Computed values

A neutral C-site vacancy (next to 3 Mo and 3 Ta) in TaNbMo2C2 [P3m1, trigonal] (24-atom supercell) was studied in HSE06, where its density of states within about 0.4 eV of the Fermi level equals 0.407 states/eV per atom. A (001) film of AlSn4 (about 13 Å thick, with Pb for the outermost Sn) was studied in PBEsol, where its mean distance to the nearest neighbour equals 2.871 Å, its height between the outermost atoms equals 12.07 Å and its distance from a replaced site to the nearest atom of the rest of the film equals 2.845 Å. Zr2TiC2 [C2/m] was studied in LDA, where its density of states within about 0.2 eV of the Fermi level equals 0.445 states/eV per atom. A (10-10)-oriented surface of ZrNiGe [P6_3mc, hexagonal] (film 14.1 angstroms in thickness) was studied in r2SCAN, where its mean distance to the nearest neighbour equals 2.486 Å, its distance between the film's outermost nuclei equals 12.96 Å and its shortest distance between two atoms equals 2.394 Å. Within r2SCAN+SOC, a neutral Al-on-In antisite defect in ordered In0.25Al0.75N [P2_1, monoclinic] (32-atom supercell, referenced to the pure elements) (remark: doubtful: it includes the strain energy of another functional's geometry) is found to have a formation energy of -3.00 eV. Within AM05, the (001) surface of Ba2ScO4 [I4/mmm] (6.6 Å film) is found to have a work function of 3.45 eV. Within PBEsol, a neutral Ti vacancy in TiRu4Al3 [I4/mmm] (32-atom cell, from the pure elements) is found to have a formation energy of 5.23 eV. The (11-20) surface of CsGeSbBr6 [P312] (7.2 Å film) was studied in HSEsol, where its calculated smallest direct gap equals 3.541 eV. A (10-10)-oriented surface of Y3PtPd2In3 [P-62m, hexagonal] (film 19.7 angstroms in thickness) was studied in PBEsol, where its work function equals 3.46 eV. scheelite-type yttrium vanadate was studied in HSE06, where its calculated widest gap near the Fermi level equals 4.345 eV and its calculated gap between filled and empty levels equals 4.345 eV. In the lab, YVO4 (I41/amd) shows an optical gap of 3.78 eV (at an unstated temperature, by optical absorption, on a single crystal). Ta4Ir5Zn [P4/mmm, tetragonal] was studied in PBEsol, where its density of states within about 0.2 eV of the Fermi level equals 0.712 states/eV per atom, its shear modulus (Hill average) equals 109.8 GPa, its Young's modulus (Hill average) equals 291.4 GPa, its elastic constant C11 equals 421.7 GPa, its elastic constant C12 equals 199.5 GPa and its elastic constant C13 equals 217.6 GPa. Within r2SCAN+D3(BJ), Ga substituting for Sn in ZrSnS3Se [Pmn21] (1 in 4) is found to have a lattice constant a of 3.642 Å, a lattice constant b of 6.548 Å, a lattice constant c of 11.88 Å, a mean distance from the doped site to its 6 nearest neighbours of 2.604 Å and a change in volume per atom of -1.921 %. Br substituting for Se in a sheet of PtTa2S4Se2 (1 in 10) was studied in r2SCAN, where its lattice constant a equals 3.345 Å, its lattice constant b equals 18.50 Å, its height between the outermost atoms equals 3.580 Å, its mean distance from the doped site to its 3 nearest neighbours equals 2.700 Å and its change in area per atom equals 0.291 %. A neutral Ru-site vacancy (next to 6 Ru, 2 Sb and 6 Ti) in Ti5Ru6Sb [Immm, orthorhombic] (24-atom supercell) was studied in HSE06 (remark: doubtful: the average over energy may be far from the value at the Fermi level itself, and can even change the other way), where its density of states within about 0.4 eV of the Fermi level equals 0.082 states/eV per atom. Within SCAN, PtPdV6Si2Ge2 [Pm, monoclinic] is found to have a density of states within about 0.4 eV of the Fermi level of 0.674 states/eV per atom. MgAg3Zn3 [P6_3/m, hexagonal] was studied in PET-MAD-S 1.6 (machine-learned potential) (remark: without LO-TO splitting), where its highest zone-center phonon equals 239 cm-1. MnSbO4 [P2/c] was studied in PBEsol, where its Poisson's ratio (Hill average) equals 0.353, its longitudinal speed of sound in a polycrystal equals 6.420 km/s, its transverse speed of sound in a polycrystal equals 3.059 km/s and its elastic Debye temperature equals 463.1 K. Mg at the Zn position in ZnO2 (zinc dioxide) [Pa-3, cubic] (25% Mg substitution) was studied in HSE06, where its lattice constant a equals 4.873 Å, its mean distance from the doped site to its 6 nearest neighbours equals 2.089 Å and its change in volume per atom equals -0.728 %. Within rev-vdW-DF2, Zn at the Pt position (site 1 of 4) in CoPt4Ni3Si8 [Pm, monoclinic] (1/8 substitution) is found to have a density of states within about 0.4 eV of the Fermi level of 0.289 states/eV per atom. Within r2SCAN, the (010) surface of CdZn4Te5 [Cm] (8.7 Å film) is found to have a calculated smallest direct gap of 2.205 eV. Mg2Pd4In3 [P-3m1, trigonal] was studied in HSE06, where its density of states within about 0.4 eV of the Fermi level equals 0.307 states/eV per atom. A (100)-oriented surface of YBiV2O8 [I-4m2, tetragonal] (film 7.2 angstroms in thickness) was studied in r2SCAN, where its surface energy equals 0.49 J/m2. MgTi4N5 [Immm, orthorhombic] was studied in PBEsol, where its lowest optical phonon at the zone centre (negative if imaginary) equals 166.0 cm⁻¹. A neutral P-on-As antisite defect (site 1 of 5) in InGa6P2As5 [Imm2, orthorhombic] (28-atom supercell, referenced to the pure elements) was studied in PBEsol, where its formation energy equals -0.14 eV. ZrAu2Al2 [P4/nmm, tetragonal] was studied in v2-sregTM, where its calculated band gap equals 0.00 eV. Neutral interstitial S in ordered PbS0.25Se0.75 [Pmm2, orthorhombic] (32-atom supercell, referenced to the pure elements) was studied in rVV10, where its formation energy equals 1.03 eV. A neutral interstitial H atom in Mg2FeGa3 [P6_3/mmc, hexagonal] (36-atom supercell, referenced to the pure elements) was studied in SevenNet-l3i5 (machine-learned potential), where its formation energy equals 0.10 eV. Na at the Zr position in HfZrAg [I4mm, tetragonal] (1/9 substitution) was studied in r2SCAN+rVV10+SOC, where its density of states within about 0.4 eV of the Fermi level equals 0.577 states/eV per atom. FeCo8 [I4/mmm] was studied in r2SCAN, where its magnetic moment equals 1.90 μB/atom. Within r2SCAN+D3(BJ), a sheet of RhClI2 [C2/m] (1 layer) is found to have an electron effective mass of 1.75 m_e. NbWGe2Si2 [P4mm, tetragonal] was studied in PBEsol, where its density of states within about 0.4 eV of the Fermi level equals 0.270 states/eV per atom. Within PBEsol, Ti2Fe3As2 [R3m, rhombohedral] is found to have a lattice constant a of 3.984 Å and a lattice constant c of 19.37 Å.